Calculated properties

TPSS predicts that ordered W$_{0.25}$Mo$_{0.75}$SSe (Pm, no. 6) has a theoretical widest gap in the density of states around E$_F$ of 0.769 eV and a theoretical E$_{LUMO}$ − E$_{HOMO}$ of 0.769 eV.
HSE06@PBE gives Tl$_3$AsSe$_2$S(010) surface (Cm, no. 8) (slab thickness = 9.6 Å) an electron affinity (EA) of 3.15 eV.
MEAM (force field) gives Pt2Mo-type VNi$_2$(010) surface (slab thickness = 5.3 Å) a surface formation energy of 2.54 J m-2.
DFT-PBEsol gives the (111) surface of Cs2TeI6 (Fm-3m) (20.1 Å film) an electron affinity (EA) of 4.38 eV.
DFT-PBE gives Ga2S2Se (Imm2) a theoretical band gap of 0.49 eV.
PET-OMat-S (machine-learned potential) gives TiGaSb(100) surface (Fdd2, no. 43) (slab thickness = 6.6 Å) a surface formation energy of 1.09 J m-2.
DFT-PBE predicts that manganese phosphorus trisulfide (C2/m, no. 12) (remark: not the ground state) has a largest on-site spin moment of 4.157 μ_B. In experiments on MnPS3 (C2/m), the ordered moment is 4.43 μB (for Mn, by neutron diffraction).
r2SCAN+rVV10 predicts that Ti4S2Se3Te3 (P3m1) has an average DOS within approximately ±0.4 eV of the Fermi level of 0.539 states/eV per atom.
DFT-r2SCAN gives a substitutional selenium impurity at the antimony site (SeSb) (next to 1 Cd and 3 Sn) in CdSnSb$_2$ (R3m, no. 160) (1/14 substitution) an average DOS within approximately ±0.4 eV of the Fermi level of 0.247 states/eV per atom.
DFT-HSE06 predicts that ordered Zr$_{0.5}$Ti$_{0.5}$O$_2$(001) surface (P2/c, no. 13) (slab thickness = 10.2 Å) has a theoretical E$_g$^dir of 3.823 eV. As measured, bulk Zr0.5Ti0.5O2 (alloy, Pbcn) has a band gap of 3.65 eV (diffuse reflectance at room temperature).
DFT-PBEsol predicts that ordered Zn$_{0.5}$Cd$_{0.5}$Al$_2$Se$_4$ (C2, no. 5) has a formation enthalpy of -0.78 eV per atom.
DFT-PBE predicts that ordered YSc$_{1.5}$Al$_{0.5}$N$_3$ (C2/m, no. 12) (remark: without LO-TO splitting) has a maximum zone-center phonon frequency (no LO-TO splitting) of 614 1/cm.
DFT-PBEsol gives a neutral sulfur-on-selenium antisite (SSe) (site 2 of 2) in ordered CdS$_{0.5}$Se$_{0.5}$ (P3m1, no. 156) (32 atoms per supercell) a mean outward displacement of first-shell atoms from the defect site of -0.081 Å and a maximum atomic displacement in the host lattice of 0.119 Å.
DFT-PBE predicts that BaSrHf2O6 (I-42m) has a lattice parameter a of 5.852 Å, a c-axis lattice parameter of 8.370 Å, a crystallographic density D$_x$ of 7.854 g/cc, an average distance from each atom to its closest neighbor of 2.221 Å and an average bond length from Hf to its 6 closest atoms of 2.093 Å.
DFT-r2SCAN gives the (11-20) surface of SnGe (P63mc) (8.6 Å film, hydrogen-capped) a valence band maximum below the vacuum level of 4.83 eV.
PET-MAD-S 1.6 (machine-learned potential) predicts that a substitutional phosphorus impurity at the selenium site (PSe) (site 2 of 4) in WHf$_3$Se$_8$ (Pmm2, no. 25) (1/16 substitution) (remark: doubtful: it includes the strain energy of another functional's geometry) has a ΔE$_{sub}$ of 1.95 eV.